{"formula": "Cu₈ZnCoTa₆O₂₄", "sg": "R3", "case": "temperature: 300", "xc": "r²SCAN+U", "4-phonon to total scattering rate ratio τ_4ph⁻¹/τ_tot⁻¹ for heat-carrying modes (phonon BTE, r2SCAN+U, 300 K) [%]": 10.1, "MFP above which phonons contribute half of κ_L at room temperature from the Boltzmann transport equation with r²SCAN+U [nm]": 21.6}
{"formula": "Sr₆Ni₅O₁₅", "sg": "R3̄", "xc": "r²SCAN+U", "MFP above which phonons contribute half of κ_L at room temperature from the Boltzmann transport equation with r²SCAN+U [nm]": 21.4, "4-phonon to total scattering rate ratio τ_4ph⁻¹/τ_tot⁻¹ for heat-carrying modes (phonon BTE, r2SCAN+U, 300 K) [%]": 15.5}
{"formula": "KAlH₄ (potassium alanate)", "sg": "Pnma", "xc": "r²SCAN+rVV10", "theoretical energy gap [eV]": 5.43}
{"formula": "Bi₂HfO₄S", "sg": "P4/mmm", "xc": "r²SCAN+rVV10", "energy separation to the next conduction band at the CBM [eV]": 2.23, "minimum VB1–VB2 splitting over states near the VBM [eV]": 0.39, "lowest hole effective mass in any crystal direction [m0]": 0.53, "maximum eigenvalue of the hole effective-mass tensor [m0]": 0.87, "abs(E_v↑ − E_v↓) [eV]": 0.00, "vertical energy spacing from the valence band edge to the next band below [eV]": 0.49}
{"formula": "TiBi₄", "sg": "P4/mcc", "case": "(210) surface", "xc": "r²SCAN+rVV10", "remark": "perhaps lowered by a distortion", "surface energy [J m-2]": 0.40}
{"formula": "MgMo₂N₄H₂", "sg": "P3̄m1", "xc": "r²SCAN+rVV10", "crystallographic density D_x [g/cm^3]": 5.82, "energy relative to competing phases [meV/atom]": -1, "atomization energy per atom [eV atom⁻¹]": 5.00}
{"formula": "BeAlSnP₃", "sg": "Imm2", "xc": "DFT (r2SCAN)", "net magnetic moment μ [μB/atom]": 0.00}
{"formula": "NbVAl2", "sg": "P4/mmm", "xc": "DFT (r2SCAN)", "crystallographic density D_x [g/cm^3]": 5.27, "atomization energy per atom [eV atom⁻¹]": 4.90, "density of states at the Fermi level [per eV per atom]": 0.353}
{"formula": "ZnIn2SiAs4", "sg": "I-42m", "xc": "DFT (r2SCAN)", "crystallographic density D_x [g/cm^3]": 5.21, "energy relative to competing phases [meV/atom]": 28, "atomization energy per atom [eV atom⁻¹]": 3.10}
{"formula": "Ag₂Te (silver telluride)", "sg": "P3̄m1", "xc": "rev-vdW-DF2", "atomic volume [Å³/atom]": 23.0, "expt.": "Ag2Te (P21/c): volume 22.61 Å³/atom (diffraction)"}
{"formula": "3R-CuRhO₂", "xc": "DFT (r2SCAN)", "atomic volume [Å³/atom]": 11.7, "expt.": "volume 11.71 Å³/atom (diffraction)"}
{"formula": "Ruddlesden–Popper Sr₄Ru₃O₁₀", "sg": "Cmce", "xc": "DFT (r2SCAN)", "remark": "the magnetic order is undecided", "net magnetic moment μ [μB/atom]": 0.35}
{"formula": "MoGe₂ (molybdenum digermanide)", "sg": "P6₂22", "xc": "DFT (r2SCAN)", "modulus of rigidity [GPa]": 117, "E [GPa]": 288}
{"formula": "YAu₈Sc₇S₁₆", "sg": "Pm", "xc": "r²SCANh", "net magnetic moment μ [μB/atom]": 0.00}
{"formula": "GdB₃O₆ (gadolinium metaborate)", "sg": "C2/m", "xc": "DFT (r2SCAN)", "theoretical energy gap [eV]": 4.98}
{"formula": "ordered Ga₀.₄Al₀.₆", "sg": "R3̄m", "case": "(101̄7) surface", "xc": "DFT (r2SCAN)", "surface energy [J m-2]": 0.70}
{"formula": "RaInO₃", "sg": "Pm3̄m", "xc": "DFT (r2SCAN)", "modulus of rigidity [GPa]": 40, "E [GPa]": 106}
{"formula": "Al₄As₂S₃", "sg": "Imm2", "xc": "hybrid DFT (HSE06)", "theoretical energy gap [eV]": 2.47}
{"formula": "W₇GeSi₄", "sg": "P4/nmm", "xc": "DFT (r2SCAN)", "incompressibility [GPa]": 258}
{"formula": "chalcopyrite BeSnP₂", "case": "temperature: 300, carriers: electrons, doping: 19", "xc": "AMSET in r²SCAN with spin-orbit coupling", "AMSET-calculated electron mobility μ_e at room temperature [cm²/(V s)]": 398, "S (AMSET, n_e = 10¹⁹ cm⁻³, T = 300 K) [uV/K]": -273, "(S²σ)_max (n-type, T = 300 K, AMSET) [μW/(cm K²)]": 29.9}
{"formula": "Bi₃Ti₃O₁₁", "sg": "Pn3̄", "case": "gap: HSE06, wavelength: 248, period: 100, width: 30, height: 150", "xc": "PBEsol, with independent particles", "n_film(248 nm)": 2.66, "extinction coefficient κ of the film at a wavelength of 248 nm": 1.55}
{"formula": "MgCN₂ (magnesium cyanamide)", "sg": "R3̄m", "xc": "DFT (r2SCAN)", "net magnetic moment μ [μB/atom]": 0.00}
{"formula": "La₂BeO₄", "sg": "Pnma", "xc": "DFT (r2SCAN)", "remark": "without LO-TO splitting", "top zone-centre optical mode [cm-1]": 759}
{"formula": "α-PbO2-type germanium dioxide", "xc": "hybrid DFT (HSE06)", "lattice thermal conductivity along the most conductive direction at room temperature from the Boltzmann transport equation with HSE06 [W/mK]": 30.64, "HSE06 isotope effect P = κ_pure/κ_nat − 1 on the lattice thermal conductivity at room temperature [%]": 3.8}